SevenNet-0 (machine-learned potential) run on La3NbO7 (lanthanum niobium oxide) [#63] finished: cell volume per atom = 15.3 Å3/atom; vs measured: volume 15.01 Å³/atom (diffraction)
r2SCAN run on BaCu intermetallic [#194] finished: cell volume per atom = 35.9 Å3/atom
PBE run on BeZnS2 (beryllium zinc sulfide) [#115] finished: cell volume per atom = 17.2 Å3/atom
PET-OMAD-S (machine-learned potential) run on ordered PbGe0.5Sn0.5 [#25] finished: cell volume per atom = 34.7 Å3/atom